According to r²SCAN+D4, rock-salt CeN has a lattice parameter a of 5.063 angstrom. Experimentally, CeN (Fm-3m) has a = 5.01 Å (NaCl type). At the SCAN level, B2 ScAu shows a mean atomic volume of 19 A^3/atom. In the lab, it shows a volume of 19.14 Å³/atom (diffraction). At the r²SCAN+D3 level, L21 Ni2ZrAl shows a lattice parameter a of 6.053 angstrom. Experimentally, it has a = 6.12 Å. At the RPBE level, ZnO shows a bulk modulus of 116 GPa. Experiment gives it a bulk modulus of 143 GPa. According to r²SCAN+D4, cubic CaB6 [Pm-3m] has a mean atomic volume of 10 A^3/atom. In experiments on CaB6 (Pm-3m), the volume is 10.17 Å³/atom (diffraction). According to RPBE, KI [Fm-3m] has a mean atomic volume of 51 A^3/atom. Experiment gives it a volume of 43.78 Å³/atom (diffraction). At the rev-vdW-DF2 level, HgCr2Se4 [Fd-3m] shows a m_spin(Cr) of 2.84 μB. Measurements on it find an ordered moment of 3 μB (for Cr, 2 K, saturation magnetization per Cr ion). At the vdW-DF-cx level, A15 Nb3Sn shows a mean atomic volume of 18 A^3/atom. In experiments on it, the volume is 18.49 Å³/atom (diffraction). According to r²SCAN+rVV10, zircon-type LuPO4 [I4_1/amd] has a C33 of 403 GPa, a C44 of 88.4 GPa and a C66 of 23.2 GPa. When it is measured, the C33 is 382 GPa (Brillouin scattering), the C44 is 84.6 GPa (Brillouin scattering) and the C66 is 21.7 GPa (Brillouin scattering). According to RPBE, Reuss's bound, as under hydrostatic pressure, rutile SnO2 has a bulk modulus of 152 GPa. Measurements on it find a bulk modulus of 212.3 GPa (single crystal, 298 K, ultrasonic pulse superposition). According to SCAN, Reuss's bound, as under hydrostatic pressure, α-BiB3O6 [C2] has a bulk modulus of 29 GPa. Measurements on it find a bulk modulus of 38 GPa (high-pressure powder XRD). At the r2SCAN meta-GGA level, cubic GaMo4S8 [F-43m] shows a lattice parameter a of 9.798 angstrom. In experiments on GaMo4S8 (F-43m), a = 9.73 Å (single crystal, X-ray diffraction). At the HSE06+D3 level, triclinic TlInP2Se6 [P-1] (remark: D3 may have made this false) shows a mean atomic volume of 26 A^3/atom. When it is measured, the volume is 26.06 Å³/atom (175 K, diffraction). According to MACE-MPA-0 (a learned potential that was trained on PBE), at its own relaxed structure and not DFT's, tetragonal HoAu2 [I4/mmm] has an E_f of -0.9 eV/atom. At the PET-OMat, harmonic, on a structure that the potential relaxed and DFT didn't level, zinc-blende ZnS [F-43m] shows a TO(Γ) frequency of 260 cm^-1. As measured, it has a zone-centre TO phonon of 271 cm⁻¹ (zincblende, 300 K). According to HSE06+D3, scheelite-type CaMoO4 [I4_1/a] (remark: the highest polar mode's) has a TO(Γ) frequency of 823 cm^-1. According to r²SCAN+D3, FeB-type LaSi has an E_f of -0.8 eV/atom. As measured, it has a formation enthalpy of -130 kJ/mol, or -0.65 eV/atom (298 K). At the DFT (PBE) level, alpha-Bi2O2(SeO3) [Aem2] shows a lattice parameter a of 11.691 angstrom, a lattice parameter b of 16.716 angstrom and a cell parameter along the c axis of 5.572 angstrom. Experimentally, it has a = 11.425, b = 16.244, c = 5.487 Å (293 K, diffraction, on the paper's own axes). At the revPBE level, CsCl-type YRh shows a net magnetization of 0.0 μ_B/atom. According to r²SCAN+D4, rhombohedral CuCrO2 [R-3m] (remark: the highest of several in any direction; with HSE06's ε∞) has an ωLO(q → 0) of 778 cm^-1. At the r²SCAN0 level, cubic diamond (C) shows an ε(0) of 6. When it is measured, the static permittivity is 5.5 (diamond). At the r²SCAN+rVV10 level, zircon-type ScPO4 [I41/amd] shows a highest phonon frequency as q → 0 including the nonanalytic term of 1208 cm^-1. According to HSE06+D3, AlB2-type MgB2 [P6/mmm] has a characteristic Debye temperature Θ of 1108 K. As measured, MgB2 (P6/mmm) has a Debye temperature of 920 K (calorimetric, effective value from 300 K specific heat). At the vdW-DF-cx level, monoclinic Tl2Hg3Te4 [C2/c] shows an E_f of -0.2 eV/atom.